Calculated properties

crystal & symmetry & functional & computed band gap [eV] & experimental value \\
\hline
monoclinic AgNaCl$_4$ & P2$_1$/c & hybrid DFT (HSE06) & 1.89 & - \\
C14H18O2 & P-1 & hybrid DFT (HSE06) & 3.95 & - \\
monoclinic SnHgAg$_2$Se$_2$S$_2$ & C2 & hybrid DFT (HSE06) & 0.75 & - \\
tetragonal Ag$_2$Cu & I4/mmm & DFT (r2SCAN) & 0.00 & - \\
orthorhombic MgP$_4$O$_{11}$ & Cmce & DFT (r2SCAN) & 6.12 & - \\
monoclinic NbSnCl$_6$ & C2/m & hybrid DFT (HSE06) & 1.05 & - \\
tetragonal MnLaO$_3$ & P4/mbm & hybrid DFT (HSE06) & 0.00 & MnLaO3 (orthorhombic perovskite, Pnma): band gap = 1.3 eV \\
tetragonal PaCs$_2$I$_2$Cl$_4$ & I4/mmm & hybrid DFT (HSE06) & 3.29 & - \\
Ba2FeN2 & C2/m & hybrid DFT (HSE06) & 0.89 & - \\
monoclinic VCuCsCl$_6$ & C2 & r2SCAN+U+rVV10 & 0.94 & - \\
monoclinic BeLiN & P2$_1$/c & hybrid DFT (HSE06) & 3.90 & - \\
tetragonal HgTlLi$_2$F$_8$ & I-4m2 & hybrid DFT (HSE06) & 1.81 & - \\